Simulation summary

DFT (PBEsol) gives orthorhombic Co2P (Pnma) a V/N of 10.2 Å³/atom. When it is measured, the volume is 10.92 Å³/atom (diffraction).
DFT (PBE) gives tetragonal Na3PSe4 (P-42_1c) a V/N of 25.2 Å³/atom.
DFT (PBEsol) gives monoclinic FeCo2NiPd4 (Pm) a theoretical band gap of 0.00 eV.
PBE+D3(BJ) predicts that a nanosheet of monoclinic As4S3Se3 (Cm) (number of layers: 1) has a mean NN distance of 2.426 Å, a separation of the outermost nuclei along the surface normal of 5.673 Å, a lattice parameter a of 3.655 Å and a unit-cell edge length b of 9.246 Å.
DFT-LDA predicts that a nanosheet of Ta3CrTe4Se4 (remark: not the ground state) has an electron work function of 4.96 eV.
r2SCAN meta-GGA predicts that a neutral Ge vacancy defect in rhombohedral SiGe (R-3m) (64-atom supercell, Ge-rich conditions) (remark: doubtful: it includes the strain energy of another functional's geometry) has a formation enthalpy of 2.88 eV.
MS2 gives monoclinic Hf6TaC7 (C2/m) (remark: doubtful: it includes the strain energy of another functional's geometry) a formation energy from the elements of -0.94 eV per atom.
DFT (PBEsol) predicts that the (110) surface of GeSiO4 (C2221) (5.0 Å film) has a theoretical band gap of 4.31 eV.
DFT (PBEsol) gives a neutral W vacancy defect in tetragonal WP (I4_1md) (36 atoms/cell) a density of electronic states g(E) within roughly 0.4 eV on either side of the Fermi level of 0.428 states/eV per atom.
DFT (PBE) predicts that the (11-20) surface of TaMoCN (P-6m2) (5.4 Å film) has an electron work function of 3.66 eV.
PET-OMat-S (machine-learned potential) predicts that the (100) surface of monoclinic YSc5N6 (C2/m) (4.8 Å thin film) has a surface energy per unit area of 2.89 J/m^2.
PET-OMAD-S (machine-learned potential) gives cubic Si5C3 (P-43m) a Vickers hardness predicted by an empirical model of 16.12 GPa, a longitudinal acoustic velocity (polycrystalline average) of 10.15 km s⁻¹, a shear sound speed (polycrystalline) of 6.039 km s⁻¹ and a Debye temperature Θ_D from the average sound velocity of 857.5 K.